First-principles data

N12 run on tetragonal MgY2Cu (P4mm, #99), using the MgY2Ag cell parameters finished: magnetic moment per atom = 0.00 Bohr magnetons per atom
PBEsol on HSE06 bands + spin-orbit coupling run on rhombohedral AlBNAs (R3m, #160), (11-20) biaxial strain, ε = -1% finished: directionally averaged electron mobility at room temperature = 422.8 cm² V⁻¹ s⁻¹, electron mobility μ_n (avg. in strained plane, T = 300 K) = 435.6 cm² V⁻¹ s⁻¹, μ_n (300 K, normal to strain plane) = 397.4 cm² V⁻¹ s⁻¹
HSE06 run on tetragonal LiAcPH (P4/nmm, #129) finished: E_f = -1.08 eV atom⁻¹
r²SCAN run on Ti2ZrC3 (Immm), on the lattice of Ti2VC3 finished: mean nearest-neighbor separation = 2.092 Å, ⟨d⟩ from the Zr site to its 6 NNs = 2.172 Å
HSE06 run on tetragonal Na3CuCl4 (I-42m, #121) finished: E_f = -1.56 eV atom⁻¹
PET-OMAD-S (machine-learned potential) run on trigonal SrMgZn2Ga2 (P-3m1, #164) finished: atomic volume = 20.2 Å³ per atom
HSEsol run on cubic Ti3Sn (Pm-3m, #221), +1% strain applied along the [111] axis finished: calculated energy band gap = 0.00 eV
r2SCAN+rVV10 run on L12 Mn3Ge (Pm-3m, #221) finished: D(E) averaged from about 0.2 eV below to about 0.2 eV above E_F = 0.604 states/eV per atom, average band velocity magnitude at E_F = 2.704 10⁵ m/s, DOS spin polarization near E_F = -42.16 %, largest local spin magnetic moment μ_spin = 3.211 μB [measured: ordered moment = 0.87 μB (powder, for Mn, saturation magnetisation per Mn)]
rVV10 run on trigonal Hf3PtSe8 (P-3m1, #164) finished: single-crystal elastic constant C33 = 40.66 GPa, single-crystal elastic constant C44 = 12.48 GPa, Hill-averaged Poisson ratio = 0.240
PET-MAD-S 1.6 (machine-learned potential) run on tetragonal Zr2AlSb3 (P-4m2, #115) finished: bulk elastic modulus = 85 GPa
PBE0 run on trigonal SnGeSi4 (P3m1, #156), under an applied pressure of 4 GPa finished: calculated energy band gap = 1.27 eV
GGA-PBEsol run on orthorhombic In4NAs3 (Pmm2, #25) finished: D(E) averaged from about 0.4 eV below to about 0.4 eV above E_F = 0.075 states/eV per atom, ω_max(Γ) of the simulation cell = 470.6 1/cm
r2SCAN+D3(BJ) run on monoclinic Al2S3 (C2/m, #12), (001) biaxial strain, ε = -1% finished: frequency of the lowest Γ-point optical mode (negative values denote imaginary frequencies) = 71.49 1/cm
GGA-PBEsol run on rhombohedral LuRhH6 (R-3m, #166) finished: calculated energy band gap = 0.61 eV
rVV10 run on Mo2TiS3Se3 (P3m1) finished: crystal density = 5.262 g/cm^3, mean nearest-neighbor separation = 2.489 Å, unit-cell edge length a = 3.381 Å, lattice parameter c = 18.26 Å, ⟨d⟩ from the Mo site to its 6 NNs = 2.528 Å
SevenNet-l3i5 (machine-learned potential) run on trigonal TaMn3Ge2C2 (P3m1, #156) finished: VRH shear modulus G = 52.66 GPa, modulus of elasticity (Hill average) = 143.7 GPa, single-crystal elastic constant C11 = 253.9 GPa, single-crystal elastic constant C12 = 156.6 GPa, single-crystal elastic constant C13 = 143.3 GPa, single-crystal elastic constant C33 = 208.3 GPa
HSE06+D3(BJ) run on Cd4Br5Cl3 (Pm) finished: bulk elastic modulus = 23 GPa
GGA-PBEsol run on orthorhombic SrZn2GaGe (Imm2, #44) finished: resistivity ρ at 300 K = 17.0 μΩ-cm
GGA-PBEsol run on monoclinic AlGaSb2O8 (P2, #3), (001) biaxial strain, ε = +0.5% finished: calculated energy band gap = 1.73 eV
DD-r2SCANH run on monoclinic Au2Ga2GeO6 (C2/m, #12), under an applied pressure of 9 GPa finished: calculated direct gap E_g,dir = 2.327 eV
AM05+U run on NiZrF6 (Fm-3m) finished: calculated energy band gap = 4.86 eV
PET-OMAD-S (machine-learned potential) run on rhombohedral Ti4WV3C4 (R3m, #160) (remark: doubtful: the cell is unstable against strain in DFT) finished: bulk elastic modulus = 173 GPa
HSE06 run on orthorhombic Pt3Au6ZnHg2 (Cmm2, #35), (100) biaxial strain, ε = +2% finished: D(E) averaged from about 0.4 eV below to about 0.4 eV above E_F = 0.258 states/eV per atom, strain energy per atom = 3.898 meV atom⁻¹, mean biaxial stress (tension positive) = 1.820 GPa
HSE06 run on cubic Mg2NiAg (Fm-3m, #225) finished: calculated energy band gap = 0.00 eV